Calculated properties

Crystal  Symmetry  Case  Method  Remark  Result  measured
Nb2VS3  R32, No. 155  -  DFT (PBEsol)  -  polycrystalline longitudinal sound velocity 7.326 km/s; vt (polycrystal) 4.196 km/s; Debye characteristic temperature from elastic data 569.9 K  -
Nb3Cr  P4/mmm, No. 123  -  optPBE-vdW  -  V/N 16.5 Å^3/atom  -
SrZrO2Te  P4mm  -  SevenNet-l3i5 (machine-learned potential)  -  E_form -2.53 eV/atom  -
roquesite (CuInS2)  -  (001) biaxial strain, ε∥ = +3%, ε⊥ = 0  hybrid DFT (HSE06)  -  calculated minimum direct energy gap 1.139 eV; strain energy 15.99 meV/atom; avg. in-plane stress (+ = tension) 3.699 GPa  unstrained CuInS2 (chalcopyrite, I-42d): band gap = 1.5 eV
Sr2Au3Ga  Pmm2, No. 25  -  hybrid DFT (HSE06)  without LO-TO splitting  highest optical phonon frequency at Γ 186 cm-1  -
Au4Al3  I4/mmm, No. 139  -  DFT (PBEsol)  -  lowest zone-center optical phonon frequency (negative if imaginary) 40.58 cm-1  -
ordered Al0.25Ga0.75O  P1, No. 1  -  DFT (r2SCAN)  -  E_form -1.97 eV/atom  -
YLu2F3Br6  C2/m, No. 12  uniaxially strained by -0.5% along [001]  rVV10  -  strain energy 0.077 meV/atom; uniaxial stress σ (positive in tension) -0.178 GPa  -
Ti4MoWAl6  C2/m, No. 12  uniaxial ε_[010] = +1.6%, ε⊥ = 0  optB88-vdW  -  density of states N(E) averaged over approximately EF ± 0.4 eV 0.624 states/eV per atom  -
In3GaAl2N6  P3m1  -  PET-MAD-S 1.6+D3(BJ) (machine-learned potential)  -  V/N 12.9 Å^3/atom  -
SiO2  Cc, No. 9  (010) biaxial strain, ε∥ = +1.6%, ε⊥ = 0  DFT (r2SCAN)  -  static dielectric constant ε0 3.8  unstrained SiO2 (phase not stated): static permittivity = 3.9
PbGeAs2  I-42d  on the lattice of CdGeAs2  DFT (r2SCAN)  without LO-TO splitting  highest optical phonon frequency at Γ 300 cm-1  -
CsZnSbBr5Cl  P1, No. 1  -  DFT (r2SCAN)  doubtful  hole effective mass mh* harmonically averaged over directions 6.678 mₑ  -
IrWO4  I41md  -  optB86b-vdW  -  density of states N(E) averaged over approximately EF ± 0.4 eV 0.458 states/eV per atom  -
SiGe  Fmmm  at 1 GPa  MS2  -  V/N 22.3 Å^3/atom  -
alpha-TeO2  P41212, No. 92  -  SevenNet-l3i5+D3(BJ) (machine-learned potential)  -  V/N 14.6 Å^3/atom  volume = 14.70 Å³/atom (diffraction)
LaYMo2N6  Pm, No. 6  -  DFT (LDA)  doubtful  hole effective mass mh* harmonically averaged over directions 1.340 mₑ  -
Hg4SSe2Te  P3m1  -  DFT (PBEsol)  -  E_form -0.17 eV/atom  -
ordered PtSe1.2Te0.8  P3m1, No. 156  at 1 gigapascals  HSE06+D3(BJ)  -  density of states N(E) averaged over approximately EF ± 0.4 eV 0.240 states/eV per atom  -
TiSe2  P21/c, No. 14  -  SevenNet-0+D3(BJ) (machine-learned potential)  doubtful: it relaxed to a cell whose proportions differ from the given one's by over 8%  E_form -1.03 eV/atom  -
BaZnOSe  P3m1  -  DFT (PBEsol)  -  calculated minimum direct energy gap 1.870 eV  -
D022 MoNi3  -  -  hybrid DFT (HSE06)  doubtful: it includes the strain energy of another functional's geometry  E_form 0.11 eV/atom  -
zinc-blende BP  -  -  PBEsol on HSE06 bands + spin-orbit coupling  -  directionally averaged electron mobility at 300 K 1508 cm2/V·s; 300 K hole mobility μp, avg. over crystal directions 1109 cm2/V·s  electron mobility = 120 cm²/(V s) (300 K, drift mobility, purest material), hole mobility = 70 cm²/(V s) (300 K)
ScAlCO  P63mc, No. 186  -  hybrid DFT (HSE06)  -  calculated minimum direct energy gap 3.448 eV  -